DFT results

We ran HSE on orthorhombic TaNbCr₄C₄N₂ (space group Imm2, orthorhombic) and found that its calculated band gap is 0.00 eV. When rhombohedral Na₂PtBr₆ (sodium platinum bromide) (space group R-3, rhombohedral) is calculated with rVV10, the calculated band gap is 1.43 eV. When Ag2PdSn (space group Amm2) (on the lattice of Ag2InSn) is calculated with HSE, the calculated band gap is 0.00 eV. When monoclinic BaZrAsPO₈ (space group Cm, monoclinic) is calculated with HSE, the calculated band gap is 6.05 eV. We ran DD-RSH-CAM on rhombohedral KTlI₂ (potassium thallium iodide) (space group R3m, rhombohedral) (+4.5% uniaxial strain along [11-20]) and found that its calculated band gap is 4.48 eV. When WMoS4 (space group P-6m2) is calculated with DFT-LDA, the calculated band gap is 0.85 eV. Measurements on WMoS4 (alloy, P63/mmc) find a band gap of 1.4 eV (photoluminescence at ambient conditions). When trigonal Sc₃MoSn₂N₂ (scandium molybdenum tin nitride) (space group P3m1, trigonal) is calculated with r²SCAN, the calculated band gap is 0.00 eV. We ran DD-PBE0 on tetragonal BaCaAsF (space group P4/nmm, tetragonal) and found that its calculated band gap is 2.60 eV. We ran GW (G0W0@HSE06) on cubic SrCaRuH₆ (strontium calcium ruthenium hydride) (space group F-43m, cubic) and found that its calculated band gap is 4.33 eV. When orthorhombic TlCuHfSe₃ (thallium copper hafnium selenide) (space group Cmcm, orthorhombic) is calculated with HSE03, the calculated band gap is 0.97 eV. We ran rMGGAC on hexagonal GaBNAs (space group P-6m2, hexagonal) (-1% biaxial strain in the (0001) plane) and found that its calculated band gap is 0.50 eV. When LiRhIn2 (space group Fm-3m) is calculated with HSE, the calculated band gap is 0.00 eV. We ran r²SCAN on tetragonal intermetallic Fe₂PtPd (space group P4/mmm, tetragonal) (+0.8% biaxial strain in the (001) plane) and found that its calculated band gap is 0.00 eV. When monoclinic GeTiO₄ (space group P2₁/c, monoclinic) is calculated with PBEsol0+SOC, the calculated band gap is 3.92 eV. When Ge2Pb7C (space group R3m) is calculated with HSEsol, the calculated band gap is 0.00 eV. We ran HSE on monoclinic Ca₄TeSF₄ (space group C2/m, monoclinic) (on the lattice of Ca4SeSF4) and found that its calculated band gap is 3.21 eV. We ran GW (G0W0@r2SCAN) on tetragonal Sr₂CuInO₃Se (space group P4/nmm, tetragonal) (on the lattice of Sr2CuInO3S) and found that its calculated band gap is 1.74 eV. In the lab, unstrained Sr2CuInO3Se (P4/nmm) shows a band gap of 1.88 eV (powder, diffuse reflectance). When rhombohedral Ti₂PtNiGe₂ (titanium platinum nickel germanide) (space group R3m, rhombohedral) is calculated with GW (G0W0@r2SCAN), the calculated band gap is 1.14 eV. When YZrZnCd (space group I4/mmm) is calculated with GGA-PBEsol, the calculated band gap is 0.00 eV. When Ni2Cu2InSn (space group I4mm) is calculated with vdW-DF2, the calculated band gap is 0.00 eV. When trigonal InSnSb (indium tin antimonide) (space group P3m1, trigonal) is calculated with revTPSS, the calculated band gap is 0.00 eV. When tetragonal LiBr (lithium bromide) (space group P4₂/mnm, tetragonal) is calculated with HSE, the calculated band gap is 6.19 eV. As measured, LiBr (rock salt, Fm-3m) has a band gap of 7.6 eV (mostly low-temperature values). When Zn3SeC3 (space group P-6m2) is calculated with vdW-DF3-opt2, the calculated band gap is 0.00 eV. We ran DFT-LDA on cubic intermetallic ZrFeRhGa (space group F-43m, cubic) (at 6 GPa) and found that its calculated band gap is 0.00 eV. We ran vdW-DF-C09 on tetragonal Zn₂AsI (space group I-42d, tetragonal) and found that its calculated band gap is 1.29 eV. We ran PBEsol0 on monoclinic InAl₂Ga₂PAs₄ (space group Cm, monoclinic) and found that its calculated band gap is 2.51 eV. We ran DD-RSH-CAM on CrF6 (space group R-3) and found that its calculated band gap is 5.69 eV. We ran HISS on orthorhombic Ti₂ZrC₃ (titanium zirconium carbide) (space group Immm, orthorhombic) and found that its calculated band gap is 0.00 eV. We ran DFT-LDA on KLaO2 (space group R-3m) (at 7.5 GPa) and found that its calculated band gap is 3.23 eV. We ran DD-RSH-CAM on rhombohedral Rb₃Ag₃Sb₂ (rubidium silver antimonide) (space group R-3m, rhombohedral) and found that its calculated band gap is 2.06 eV. We ran GGA-PBEsol on orthorhombic intermetallic Ag₄Zn (space group Immm, orthorhombic) and found that its calculated band gap is 0.00 eV. We ran HSE on Li2Sr2PAs (space group P-6m2) (on the lattice of Li2Ba2PAs) and found that its calculated band gap is 1.44 eV.